First-principles data

| compound | symmetry | case | observed | theory | remark | result |
|---|---|---|---|---|---|---|
| In2AlN3 | P3m1 | +1% biaxial strain in the (0001) plane | - | GGA-PBE | - | effective mass of electrons 0.07 m_e |
| InGaAlP3 | P3m1 | - | - | mBJ | - | directional harmonic mean hole mass ⟨1/m_h*⟩⁻¹ 0.347 m_e |
| Ti2Ag | I4/mmm, tetragonal | +1% biaxial strain in the (001) plane | - | rev-vdW-DF2 | - | V/N 17 Å³/atom |
| ordered HgS0.5Se0.5 | P-4m2, tetragonal | +1% biaxial strain in the (001) plane, other dimensions held | - | PBEsol+D3 | - | energy difference ΔE with respect to the unstrained lattice 2.548 meV atom⁻¹; average of the two in-plane principal stresses (tension taken as positive) 1.538 GPa |
| PbSn4Se5 | I4/mmm, tetragonal | - | - | GGA-PBE | - | V/N 29 Å³/atom |
| ordered Ti0.5Hf0.5Se2 | P-3m1, trigonal | - | - | r²SCAN+rVV10 | - | V/N 24 Å³/atom |
| Pd3Bi2AlCl2 | I-4m2, tetragonal | at 2 GPa | - | PBE+D3(BJ) | - | a-axis lattice constant 3.591 Å; c-axis lattice parameter 25.96 Å; density 8.284 g/cm3; mean distance to the closest neighbouring atom 2.683 Å; minimum first-shell distance around Cl 2.756 Å; longest Cl bond length in the first coordination shell 2.756 Å |
| LuCdGe | P6_3mc, hexagonal | - | - | GGA-PBE | - | density of states N(E) averaged over approximately E_F ± 0.2 eV 0.363 states/eV per atom |
| SnTiS4 | P2/m | - | - | PBE+D3(BJ) | - | V/N 20 Å³/atom |
| Ga2AlP3 | I-4m2 | - | - | MACE-MPA-0 (machine-learned potential) | - | V/N 21 Å³/atom |
| cubic caesium tin bromide | - | +1% uniaxial strain along [110] | - | PET-OMat-S (machine-learned potential) | without LO-TO splitting | maximum zone-center phonon frequency (no LO-TO splitting) 55 cm^-1 |
| Dy6Fe16In6Al | Fm-3m, cubic | - | - | GGA-PBE | - | a-axis lattice constant 12.64 Å |
| MgAgSb | F-43m | +2.4% biaxial strain in the (001) plane | unstrained MgAgSb (I-4c2): band gap 0.16 eV (estimate from experiment) | GGA-PBE | - | computed band gap 0.0 eV |
| ordered SnS1.5Se0.5 | P3m1, trigonal | +0.5% biaxial strain in the (0001) plane | - | PET-MAD-S 1.6+D3(BJ) (machine-learned potential) | - | V/N 24 Å³/atom |
| RuCo2IrSi8 | Pmmm, orthorhombic | at 12 GPa | - | r²SCAN | - | V/N 13 Å³/atom |
| SnGeSi2O8 | C2, monoclinic | +0.8% uniaxial strain along [100] | - | r²SCAN+rVV10 | - | directional harmonic mean hole mass ⟨1/m_h*⟩⁻¹ 2.959 m_e; energy difference ΔE with respect to the unstrained lattice 0.004 meV atom⁻¹; uniaxial tensile stress (negative in compression) 0.241 GPa |
| MoSSe | P6_3mc, hexagonal | +1.6% uniaxial strain along [1-100], other dimensions held | - | GFN1-xTB (tight binding) | doubtful: it relaxed to a cell whose proportions differ from the given one's by over 8% | directional harmonic mean hole mass ⟨1/m_h*⟩⁻¹ 1.304 m_e; energy difference ΔE with respect to the unstrained lattice 2.009 meV atom⁻¹; uniaxial tensile stress (negative in compression) 2.073 GPa |
| Sr2CeWS6 | P4/mmm, tetragonal | - | - | r²SCAN | doubtful | density of states N(E) averaged over approximately E_F ± 0.2 eV 0.458 states/eV per atom; maximum site-projected spin moment 0.035 μB |
| TiVO4 | P2_1/m, monoclinic | -2% uniaxial strain along [010] | - | MACE-MPA-0+D3(BJ) (machine-learned potential) | - | V/N 16 Å³/atom |
| chalcopyrite magnesium silicon nitride | - | at 2.5 GPa | MgSiN2 (wurtzite-derived orthorhombic, Pna21) at ambient pressure: highest zone-centre phonon 1026 cm⁻¹ (powder, Raman) | GGA-PBE | without LO-TO splitting | maximum zone-center phonon frequency (no LO-TO splitting) 862 cm^-1 |
| Cd4S2SeTe | Pmmm, orthorhombic | - | - | SevenNet-0 (machine-learned potential) | - | lowest optical phonon frequency at Γ (imaginary shown as negative) -77.03 cm^-1 |
| Ga2AlN3 | P6_3mc, hexagonal | - | - | GGA-PBEsol | - | V/N 11 Å³/atom |
| plumbous bromide | R-3m, rhombohedral | started as R-3m (form 1) | PbBr2 (Pnma): band gap 4.1 eV (8 K, two-photon excitation spectroscopy) | rVV10 | - | computed band gap 2.3 eV |
| SnGeSi6 | Amm2 | +1.6% uniaxial strain along [010] | - | r²SCAN | - | V/N 22 Å³/atom |
| SnSeS | P3m1, trigonal | - | - | GGA-PBE | - | effective mass of electrons 0.33 m_e |
| ordered Cd0.5Zn0.5O | Pmc2_1, orthorhombic | P1 order with 67% unlike pairs | - | MACE-MPA-0 (machine-learned potential) | - | V/N 15 Å³/atom |
| Mg2Cd2CaZnS6 | Cm, monoclinic | - | - | DFT-LDA | doubtful | directional harmonic mean hole mass ⟨1/m_h*⟩⁻¹ 0.656 m_e |
| SnPtS3Se | Ima2, orthorhombic | - | - | HSEsol | - | computed min. direct gap 1.397 eV |
| face-centered cubic elemental tantalum | - | - | Ta (Im-3m): density 16600 kg/m³ (at STP) | GGA-PBEsol | - | density 16.55 g/cm3; mean distance to the closest neighbouring atom 2.950 Å; a-axis lattice constant 4.173 Å; mean bond length between the Ta site and its 12 nearest neighbours 2.950 Å |
| Be5Hf | P6/mmm, hexagonal | - | - | r²SCAN | - | density of states N(E) averaged over approximately E_F ± 0.2 eV 0.213 states/eV per atom |
| TaSSe | - | nanosheet | - | optB88-vdW | - | density of states N(E) averaged over approximately E_F ± 0.2 eV 0.851 states/eV per atom; mean 2D Young's modulus 99.75 N/m |
| buetschliite (K2CaC2O6) | - | +1.5% biaxial strain in the (0001) plane | - | DFT-LDA | - | directional harmonic mean hole mass ⟨1/m_h*⟩⁻¹ 2.101 m_e; energy difference ΔE with respect to the unstrained lattice 2.148 meV atom⁻¹; average of the two in-plane principal stresses (tension taken as positive) 2.072 GPa |